According to r2SCAN+D3(BJ), Nb3TiSe8 [P-3m1, trigonal] (on the lattice of TiNb3S8) has an average nearest-neighbor distance ⟨d_NN⟩ of 2.533 angstrom and an average of the 3 shortest interatomic distances from the Se site of 2.546 angstrom.
At the r²SCAN level, Hf2Ti2Ge3 [C2/m] shows an average of the 6 shortest interatomic distances from the Ge site of 2.688 angstrom.
According to HSE06, Ga2Al3PAs4 [Imm2] (on the lattice of In2Al3PAs4) has a calculated bandgap of 1.6 eV.
At the r²SCAN level, Sn3InAu3 [R-3, rhombohedral] shows an atomic volume of 25 Å3/atom.
At the HSE06 level, ZnPbSe2 [P4/mmm, tetragonal] (on the lattice of PbCdSe2) shows a calculated bandgap of 0.0 eV.
At the DD-r2SCANH level, HfY2MgO6 [R3, rhombohedral] shows a photon energy at which the absorption coefficient reaches 10 μm⁻¹ of 7.777 eV, a spectral reflectance at 589 nm of 9.848 %, a 589 nm refractive index of 1.915, a k (589 nm) of 0.000, a 193 nm refractive index of 2.214 and a k (193 nm) of 0.000.
At the HSE06 level, SnTe [P63/mmc] shows a calculated bandgap of 0.0 eV. Measurements on SnTe (rock salt) find a band gap of 0.18 eV (300 K, direct).
At the PET-MAD-S 1.6 (machine-learned potential) level, HfNbTaTiC4 [P-1] (-2.4% biaxial strain in the (100) plane) shows a ΔE vs. the undeformed cell of 20.12 meV per atom and an average in-plane stress (σ_xx + σ_yy)/2 (tensile > 0) of -12.48 GPa.
At the r2SCAN+SOC level, V2MoO8 [C2/m] (remark: doubtful: the gap is so narrow that the bands may be crossed or inverted) shows a calculated smallest valence-to-conduction band gap at the same k-point of 1.078 eV.
At the r2SCAN+rVV10 level, ordered ZrS0.5Se1.25Te0.25 [P3m1, trigonal] (-1.5% biaxial strain in the (0001) plane) shows a DOS within ~0.4 eV of E_F of 0.185 states/eV per atom.
At the r2SCAN+rVV10 level, Pt3V [P6_3/mmc, hexagonal] (spins ferromagnetic) shows a formation energy from the elements of -0.5 eV/atom. When Pt3V (I4/mmm) is measured, the formation enthalpy is -110 kJ/mol (direct synthesis calorimetry at 1473 K).
According to r²SCAN, PbInYCl6 [P312, trigonal] has a formation energy from the elements of -1.8 eV/atom.
According to HSE06+BSE, H2Ca2O3 [P-3m1, trigonal] (-0.8% uniaxial strain along [11-20]) has a spectral reflectance at 589 nm of 8.758 % and a 589 nm refractive index of 1.841.
At the GW (G0W0 from HSE06) level, PbBr4 [C2/c] (at 8 GPa) shows a calculated smallest valence-to-conduction band gap at the same k-point of 2.320 eV.
At the PBEsol+DMFT level, Ni3Co [I4/mmm, tetragonal] shows a largest screened d-shell local moment in the paramagnetic phase of 1.374 μB, a largest instantaneous d-electron local moment of 1.783 μB and a m*/m_band of 2.900.
According to DD-RSH-CAM, YMg2AsO6 [R3, rhombohedral] (R3 order with 46% unlike pairs) has a calculated bandgap of 7.3 eV.